crystal	symmetry	system	theory	remark	ionization potential [eV]	expt.
ordered WSe1.5S0.5	#8	two-dimensional (2D) nanosheet, number of layers: 2	PBE+D3(BJ)	doubtful	4.68	-
tetragonal NbLaO4	-	(001) slab, t_film = 11.7 Å	DFT (PBE)	-	6.91	-
Si	#12	(110) slab, 6.5 Å film with H-terminated surfaces	r2SCAN meta-GGA	-	5.37	-
ZrSrO2	#160	(11-20) slab, t_film = 7.3 Å	HSE06@PBE	doubtful: the step to a band edge, which was taken from another method's bands, may not hold here	2.48	-
ordered Ga0.75Al0.25As	#8	(010) slab, t_film = 4.1 Å	PBE+D3(BJ)	-	5.22	-
Al2GeSiO7	#8	(010) slab, t_film = 7.8 Å	r2SCAN meta-GGA	-	7.67	-
Pt2SeSTe2	-	sheet	DFT (PBEsol)	doubtful	5.91	-
Si3As2P	-	two-dimensional (2D) nanosheet	WC	-	5.31	-
ordered SnSe0.5Te0.5	#166	(11-20) slab, t_film = 4.3 Å	r2SCAN meta-GGA	-	4.89	-
A-type Lu2O3	#164	(0001) slab, t_film = 5.7 Å	rSCAN	-	6.79	-
orthorhombic Sr2Si	-	(010) slab, t_film = 10.3 Å	DFT (PBE)	-	2.59	-
ordered Cd0.5Hg0.5Te	#26	(110) slab, t_film = 8.0 Å	DFT (PBEsol)	-	5.09	-
Ga2SbBi	I-42d	(110) surface, 4.5 Å film	HSE06 hybrid DFT	-	4.95	-
ordered In0.5Ga0.5Se	-	neutral selenium monovacancy (V_Se) (next to 3 In) in a sheet, +2% in-plane biaxial strain, 36-atom supercell	PBE+D3	doubtful	5.44	-
ordered SnS1.5Se0.5	#6	two-dimensional (2D) nanosheet, number of layers: 2	PBEsol+D3(BJ)	-	6.28	-
zinc-blende GaP	#216	(110) slab, t_film = 11.7 Å	LAK	-	5.75	ionisation energy = 6.01 eV ((110) face)